Simulation summary

We ran PET-MAD-S 1.6 (machine-learned potential) on K2ZnSiSe4 (I-4) and found that its lowest optical phonon at the zone centre (negative if imaginary) is 47.41 cm⁻¹.
We ran r²SCAN+rVV10 on GeSi₃C₄ (No. 25) (-3% (001) biaxial strain, out-of-plane dimension fixed) and found that its mean distance to the nearest neighbour is 1.845 Å, its shortest distance from C to its first shell of neighbours is 1.522 Å and its longest distance from C to its first shell of neighbours is 1.662 Å.
We ran DFT-PBEsol on AuInTe₂ (No. 156) and found that its calculated band gap is 0.00 eV.
When α-GeTe (R3m) (+2.25% biaxial strain in the (0001) plane, other dimensions held) is calculated with DFT (LDA), the energy relative to the unstrained cell is 9.715 meV/atom and the mean in-plane stress, positive in tension is 2.800 GPa.
We ran DFT-PBE on CaIn₂ (No. 194) (+1.5% (101̄0) biaxial strain, out-of-plane dimension fixed) and found that its density of states within about 0.2 eV of the Fermi level is 0.173 states/eV per atom.
We ran AM05 on CuIn₂SnO₆ (No. 187) and found that its density of states within about 0.2 eV of the Fermi level is 0.241 states/eV per atom, its spin polarisation near the Fermi level is 55.85 % and its largest spin moment on one atom is 0.570 μB.
When an ultrathin sheet of Y₂Te₃ is calculated with vdW-DF-cx, the ionization potential is 5.91 eV.
We ran DFT-PBE on CuSbOS (No. 160) and found that its mean electron effective mass is 0.58 electron masses.
When Al₅C₃N (No. 194) (uniaxial strain ∥ [0001]: +1%) is calculated with MS2, the calculated smallest direct gap is 2.396 eV.
When CsCl-type RhFe is calculated with MACE-MPA-0 (machine-learned potential), the longitudinal speed of sound in a polycrystal is 5.377 km/s, the transverse speed of sound in a polycrystal is 2.492 km/s and the elastic Debye temperature is 349.1 K.
We ran DFT-PBE on WMo₅ (No. 123) (uniaxial strain ∥ [001]: -2.4%) and found that its density of states within about 0.2 eV of the Fermi level is 0.571 states/eV per atom.
When LiTaO₃ (No. 15) (under biaxial strain of -1% in the (100) plane) is calculated with MACE-MPA-0 (machine-learned potential), the energy relative to the unstrained cell is 0.975 meV/atom and the mean in-plane stress, positive in tension is -1.288 GPa.
When Cu is calculated with DFT (LDA), the elastic constant C44 is 110.5 GPa, the Poisson's ratio (Hill average) is 0.341, the longitudinal speed of sound in a polycrystal is 5.499 km/s, the transverse speed of sound in a polycrystal is 2.700 km/s and the elastic Debye temperature is 408.0 K. Experimentally, it has a C44 of 75.39 GPa (single crystal, 300 K), a Poisson's ratio of 0.35 (annealed), a longitudinal speed of sound of 4660 m/s (sheet, grade M-1, acoustic wave velocities), a transverse speed of sound of 2325 m/s (fcc) and a Debye temperature of 343 K (low-temperature value).
When Mg₅ZnS₆ (No. 12) (uniaxial strain ∥ [100]: +2%) is calculated with WC, the volume is 17.7 Å³ per atom.
When FeCo4 (C2/m) (+2% uniaxial strain along [100]) is calculated with optB88-vdW, the calculated band gap is 0.00 eV.
We ran DFT-PBEsol on TiHfCN (No. 123) and found that its density of states within about 0.2 eV of the Fermi level is 0.290 states/eV per atom and its mean Fermi velocity is 6.756 10⁵ m/s.
When Cu2O (Pn-3m) (+4.5% shear strain between [001] and [110]) is calculated with PET-OMat-S (machine-learned potential), the energy relative to the unstrained cell is -0.661 meV/atom and the shear stress is -0.498 GPa.
When Li₂TaNbO₆ (No. 148) is calculated with MACE-MPA-0 (machine-learned potential) (remark: without LO-TO splitting), the highest zone-center phonon frequency is 883 cm⁻¹.
When HfTiSe₄ (No. 65) is calculated with DFT-PBEsol, the formation energy is -1.07 eV per atom.
When Ge5Sn (I-4m2) is calculated with DFT-PBE, the volume is 26.0 Å³ per atom.
We ran DFT (LDA) on Fe₃Ni₃Si₂ (No. 47) (under biaxial strain of -1% in the (100) plane) and found that its density of states within about 0.2 eV of the Fermi level is 0.803 states/eV per atom, its spin polarisation near the Fermi level is -59.43 % and its largest spin moment on one atom is 1.931 μB.
We ran DFT-r2SCAN on NiCu₂Al (No. 216) (remark: without LO-TO splitting) and found that its highest zone-center phonon frequency is 319 cm⁻¹.
When YLuAl₂O₆ (No. 164) is calculated with DFT-r2SCAN, the hole mass (harmonic mean over directions) is 1.273 m_e.
When delafossite LuAgO₂ (uniaxial strain ∥ [112̄0]: +1%) is calculated with PET-OMat-S (machine-learned potential), the energy relative to the unstrained cell is 0.748 meV/atom and the uniaxial stress, positive in tension is 1.556 GPa.